First-principles data

[DFT-HSE06] trigonal Al3Cu8Ru [P3m1]: average DOS within approximately ±0.4 eV of the Fermi level = 0.271 states/eV per atom
[DFT-HSE06] Sr2ZnSi2O7 [P-421m], Pb substituting for Si, 1 in 8: calculated width of the largest electronic gap close to EF = 4.073 eV, calculated electronic gap between occupied and empty levels = 4.073 eV
[BLYP] tetragonal F3Li2Rb [I4/mmm], neutral fluorine vacancy (4-fold site), 30 atoms per supercell, pure elements as reference: defect formation energy = 7.32 eV
[DFT-HSE06] orthorhombic MgO5Si2 [Cmcm], (0 0 1)-oriented surface, t_film = 4.8 Å: calculated electronic band gap = 4.68 eV
[r2SCAN+SOC] orthorhombic CaCu2GaGe [Imm2] (remark: doubtful: it includes the strain energy of another functional's geometry): enthalpy of formation = -0.34 eV per atom
[DFT (LDA)] rhombohedral C7Hf2Zr5 [R-3m], neutral hafnium vacancy, 42-atom host supercell: average DOS within approximately ±0.4 eV of the Fermi level = 0.274 states/eV per atom
[r2SCAN+D3(BJ)-ATM] orthorhombic HLiO7SrTa2 [Ama2], tantalum-site ruthenium (6-fold site), dopant: Ru, 25% (remark: doubtful: the moment doesn't fit the electron count, so bands are partly filled on this k-mesh): M_tot per cell = 2.875 μB, maximum local spin moment = 1.627 μB
[DFT-HSE06] Hf2TiVN4 [R-3m], (11-20) surface, 4.6 Å film: average DOS within approximately ±0.2 eV of the Fermi level = 0.396 states/eV per atom
[DFT-r2SCAN] orthorhombic BCr2 [Fddd], (0 1 0)-oriented surface, t_film = 3.6 Å: work function = 4.12 eV; vs experiment: BCr2 (Fddd): work function 2.46 eV (extrapolated to 0 K from linear high-temperature dependence)
[PBE0] Na2H4BO4Cl [P4/nmm]: calculated electronic band gap = 7.35 eV
[DFT-PBEsol] cubic AlIrMgRh [F-43m], neutral aluminum-on-rhodium antisite defect, 32 atoms per supercell, pure elements as reference (remark: doubtful): defect formation energy = 0.80 eV
[rVV10] monoclinic Br3Pd [C2/m]: average volume per atom = 27.1 Å3/atom
[MACE-MPA-0 (machine-learned potential)] tetragonal OPd, neutral hydrogen at an interstitial site, O-rich case, periodic cell with 32 atoms: defect formation energy = 0.13 eV
[DFT-HSE06] trigonal Mg2O8P2Sr [P-3], (10-11)-oriented surface, t_film = 7.8 Å: average nearest-neighbor distance = 1.666 Å, geometric slab thickness excluding atomic radii = 6.392 Å, shortest nearest-neighbor distance = 1.511 Å
[HSE12] TiO2-II [Pbcn], Co substituting for Ti, 25% Co: calculated width of the largest electronic gap close to EF = 2.171 eV, calculated electronic gap between occupied and empty levels = 2.171 eV, M_tot per cell = 1 μB, maximum local spin moment = 1.064 μB; vs experiment: TiO2 (Pbcn): band gap 3.18 eV (powder, nanostructure, valence-loss EELS and UV-VIS diffuse reflectance)
[DFT-HSE06] ClI2Rh, 2D sheet: electron affinity = 4.15 eV
[DFT (LDA)] LaCuS2 [P3m1], (11-20) surface, 8.1 Å film: VBM depth below vacuum = 4.17 eV
[DFT-r2SCAN] Ba2Sr7, film with its surfaces parallel to the (10-11) planes, around 10 Å thick, {811} surface in the parent cubic setting: work function = 2.48 eV
[DFT-r2SCAN] orthorhombic AgSr4 [Fdd2], (0 1 0)-oriented surface, t_film = 3.8 Å (remark: doubtful: it includes the strain energy of another functional's geometry): surface energy γ = 0.55 J m⁻²
[MACE-MPA-0 (machine-learned potential)] tetragonal AlSb [P42/mnm], (0 0 1)-oriented surface, t_film = 10.9 Å: surface energy γ = 0.45 J m⁻²
[rVV10] cubic InNi2U [Fm-3m]: average DOS within approximately ±0.4 eV of the Fermi level = 1.594 states/eV per atom
[DFT (LDA)] tetragonal Ni4P2Zr [P42/mnm], neutral nickel-on-phosphorus antisite defect, 28-atom host supercell: average DOS within approximately ±0.4 eV of the Fermi level = 0.799 states/eV per atom
[optB88-vdW] trigonal Pt3Se8Ti [P-3m1] (remark: doubtful: the average over energy may be far from the value at the Fermi level itself, and can even change the other way): average DOS within approximately ±0.4 eV of the Fermi level = 0.273 states/eV per atom
[DFT (LDA)] hexagonal Bi2Ca6Pd [P-62m]: average DOS within approximately ±0.2 eV of the Fermi level = 0.742 states/eV per atom
[DD-RSH-CAM] Na2HgBr4 [Cmmm], neutral Hg vacancy, 28-atom cell: calculated width of the largest electronic gap close to EF = 2.792 eV, M_tot per cell = 2 μB, maximum local spin moment = 0.245 μB
[DFT-r2SCAN] La6GeTe3S2 [C2/m], Se substituting for Te (site 2 of 2), 1 in 9: average DOS within approximately ±0.4 eV of the Fermi level = 0.458 states/eV per atom
[r2SCAN+rVV10] L12 FePd3 [Pm-3m], iron-site bismuth, substitution level 1/8 (remark: doubtful: it includes the strain energy of another functional's geometry): energy of substitution = -0.14 eV
[OFR2] Ag2Al3 [R-3m], neutral Xe interstitial, 35-atom cell: average DOS within approximately ±0.4 eV of the Fermi level = 0.282 states/eV per atom
[MACE-MPA-0 (machine-learned potential)] tetragonal Ag2La4O [I4/mmm], (0 0 1)-oriented surface, t_film = 15.1 Å: surface energy γ = 0.53 J m⁻²
[DFT-HSE06] rhombohedral AlCoLa2O6 [R-3], (11-20)-oriented surface, t_film = 5.4 Å: VBM depth below vacuum = 6.61 eV
[DFT-r2SCAN] tetragonal Al6CoRh3Ru2 [I4/mmm], neutral ruthenium-on-aluminum antisite defect (next to 4 Rh and 4 Ru), 24-atom host supercell: average DOS within approximately ±0.4 eV of the Fermi level = 0.282 states/eV per atom, DOS spin polarization near EF = 1.74 %, maximum local spin moment = 1.438 μB
[DFT-PBEsol] orthorhombic CsCu2Np2RbS6 [Amm2]: mean separation ⟨d⟩ between rubidium and its 13 closest neighbors = 3.647 Å